Computed values

| Crystal | Symmetry | Case | Method | Remark | Result | expt. |
|---|---|---|---|---|---|---|
| CsCl-type TiCo(110) | - | thickness t = 6.3 Å | DFT-PBE | - | surface formation energy 1.9 J/m^2 | - |
| monoclinic SnPb$_{2}$HgSeTe$_{3}$ | Pm | - | SevenNet-0 (machine-learned potential) | - | polycrystalline shear modulus in the Voigt-Reuss-Hill approximation 13.14 GPa; Young's modulus E in the Hill approximation 32.91 GPa; Γ-point frequency of the computational cell's topmost phonon branch 123.1 1/cm; mixing enthalpy with respect to Amm2 Pb$_{3}$HgSeTe$_{3}$ and Amm2 Sn$_{3}$HgSeTe$_{3}$ 2.386 meV per atom | - |
| tetragonal NaLaHfZrO$_{6}$ | I-4 | - | MACE-MPA-0 (machine-learned potential) | doubtful: the cell and its end members may not have kept one structure | mixing enthalpy with respect to I-42m NaLaZr$_{2}$O$_{6}$ and I-42m NaLaHf$_{2}$O$_{6}$ 0.338 meV per atom | - |
| CaMgSnPBr3 | Pmmm | - | DFT-PBEsol | - | volume per atom 27 Å^3/atom | - |
| trigonal SnSi$_{5}$C$_{6}$ | P3m1 | neutral C-on-Si antisite defect (site 4 of 5), 36-site supercell, all Δμ = 0 relative to the elemental phases | SevenNet-l3i5 (machine-learned potential) | - | formation enthalpy 3.8 eV | - |
| monoclinic ordered Sn$_{0.5}$Ge$_{0.5}$Sb$_{2}$Te$_{4}$ | Cm | two-dimensional (2D) nanosheet, 2-layer stack | PBE+D3(BJ) | - | avg. NN distance r$_{NN}$ 2.975 Å; vertical distance between the top and bottom atoms 24.96 Å; average interlayer spacing 13.80 Å | - |
| Co | Fm-3m | (111) surface, 4.0 Å film | PET-OMat-S (machine-learned potential) | - | surface formation energy 2.0 J/m^2 | Co (Fm-3m): mean surface energy = 2.282 J/m² (high temperature, near melting point) |
| CaSi2 | - | (11-20) film, about 8 Å thick | DFT-PBEsol | - | a 4.793 Å; b lattice parameter 6.711 Å; avg. NN distance r$_{NN}$ 2.624 Å; vertical distance between the top and bottom atoms 6.316 Å | - |
| rhombohedral NaCrSe$_{2}$(11-20) | R-3m | thickness t = 5.6 Å | SevenNet-l3i5 (machine-learned potential) | - | surface formation energy 0.6 J/m^2 | - |
| diamond cubic Si | Fd-3m | neutral single vacancy, 54 atoms/cell | DFT-PBEsol | doubtful | net spin magnetic moment per cell 0.249 μB; maximum local spin moment 0.016 μB | - |
| CuZnO$_{2}$ | - | slab model of the (110) surface, film thickness ca. 8 Å, Miller indices {110} in the underlying tetragonal lattice, Pb substitution at the outermost Cu positions | optB88-vdW | doubtful: the run may have ended in a false, metastable or unconverged electronic or spin state | maximum local spin moment 0.001 μB | - |
| WSeS | - | As substituting for Se in a sheet, 14.3% As | hybrid DFT (HSE06) | doubtful: the k-mesh, or the interpolation on it, may be too coarse | theoretical width of the largest electronic gap close to E$_{F}$ 1.990 eV; net spin magnetic moment per cell 1 μB; maximum local spin moment 0.109 μB | - |
| tetragonal TiTaRu$_{2}$ | P4/mmm | - | DFT-PBEsol | - | density of electronic states g(E) within roughly 0.4 eV on either side of the Fermi level 0.916 states/eV per atom | - |
| monoclinic ordered Mg$_{0.2}$Zn$_{0.8}$O | Cm | neutral missing O atom (site 3 of 5), 30-site supercell, all Δμ = 0 relative to the elemental phases | DFT-PBEsol | - | formation enthalpy 3.8 eV | - |
| β-Si$_{3}$N$_{4}$(0001) | P6$_{3}$/m | thickness t = 5.8 Å | DFT-PBEsol | - | avg. NN distance r$_{NN}$ 1.664 Å; film thickness t from the outermost nuclear positions 4.838 Å; min. internuclear distance 1.613 Å | - |
| HfZrO4 | P21 | (001) surface, 10.5 Å film | SevenNet-l3i5 (machine-learned potential) | - | surface formation energy 2.2 J/m^2 | - |
| rhombohedral ordered Sn$_{0.5}$Ge$_{0.25}$Si$_{0.25}$ | R3m | neutral missing Ge atom, 28 atoms/cell | DFT-PBEsol | - | average nearest-neighbor outward relaxation at the defect site -0.363 Å; maximum atomic displacement in the host lattice 0.444 Å | - |
| orthorhombic BaAl$_{2}$Si$_{2}$(010) | Pnma | thickness t = 6.4 Å | PET-OMAD-S (machine-learned potential) | - | surface formation energy 0.8 J/m^2 | - |
| tetragonal Si$_{2}$GeC | P-4m2 | - | GFN1-xTB (tight binding) | - | volume per atom 16 Å^3/atom | - |
| SiGe | Imm2 | (010) surface, 6.5 Å film, hydrogen-capped | DFT-PBEsol | - | nucleus-to-nucleus film thickness excluding hydrogen atoms 3.983 Å; smallest separation between two non-hydrogen atoms 2.338 Å | - |
| YNbO4 | P2/c | (001) surface, 7.9 Å film | PBE0@PBE | - | theoretical energy band gap 6.3 eV | bulk YNbO4 (monoclinic fergusonite, C2/c): band gap = 4.55 eV (powder, UV-vis diffuse reflectance) |
| tetragonal TiNiSi$_{2}$ | P4/mmm | neutral missing Ti atom, 32-site supercell, all Δμ = 0 relative to the elemental phases | PET-OMat-S (machine-learned potential) | - | formation enthalpy 1.5 eV | - |
| tetragonal Ni$_{2}$CuZn$_{3}$ | P4/mmm | - | DFT-PBEsol | - | density of electronic states g(E) within roughly 0.2 eV on either side of the Fermi level 0.354 states/eV per atom; polycrystalline shear modulus in the Voigt-Reuss-Hill approximation 50.88 GPa; Young's modulus E in the Hill approximation 137.7 GPa; single-crystal elastic constant C11 221.5 GPa; single-crystal elastic constant C12 101.1 GPa; single-crystal elastic constant C13 149.4 GPa | - |
| trigonal In$_{3}$As$_{2}$Sb(11-20) | P3m1 | thickness t = 6.6 Å | hybrid DFT (HSE06) | - | theoretical direct gap E$_{g}$,dir 1.148 eV | - |
| monoclinic In$_{3}$Ga$_{3}$As$_{2}$PSb$_{3}$ | Pm | - | SevenNet-0 (machine-learned potential) | - | ΔH$_{f}$ -0.2 eV per atom | - |
| trigonal ordered Sn$_{0.25}$Ge$_{0.75}$(11-20) | P3m1 | slab thickness 6.3 Å, H-passivated | DFT-PBE | - | E$_{surf}$ with the bulk solid and H$_{2}$ molecules as reference states 0.317 J/m^2 | - |
| BN | P-6m2 | sheet, 1 layer | rVV10 | - | ionization potential (IP) 5.8 eV | - |
| tetragonal CsOs$_{2}$O$_{6}$ | I4$_{1}$/amd | neutral missing O atom, 36-site supercell, all Δμ = 0 relative to the elemental phases | DFT (r2SCAN) | doubtful | formation enthalpy 3.0 eV | - |
| hexagonal ordered Al$_{3}$Si$_{0.5}$Ge$_{0.5}$ | P-6m2 | - | DFT-PBE | - | density of electronic states g(E) within roughly 0.4 eV on either side of the Fermi level 0.445 states/eV per atom; Γ-point frequency of the computational cell's topmost phonon branch 314.4 1/cm; mixing enthalpy with respect to P63/mmc Al$_{3}$Ge and P63/mmc Al$_{3}$Si 4.399 meV per atom | - |
| orthorhombic CaBi$_{2}$(010) | Cmcm | thickness t = 8.4 Å | DFT-PBEsol | doubtful | density of electronic states g(E) within roughly 0.2 eV on either side of the Fermi level 0.283 states/eV per atom | - |
| tetragonal PtAu(110) | P4/mmm | thickness t = 10.1 Å | DFT-PBE | doubtful: the k-mesh, or the interpolation on it, may be too coarse | density of electronic states g(E) within roughly 0.2 eV on either side of the Fermi level 0.892 states/eV per atom | - |
| tetragonal NiCo$_{2}$S$_{4}$ | I4$_{1}$/amd | - | DFT-PBEsol | - | a 6.503 Å; lattice constant c 9.196 Å | - |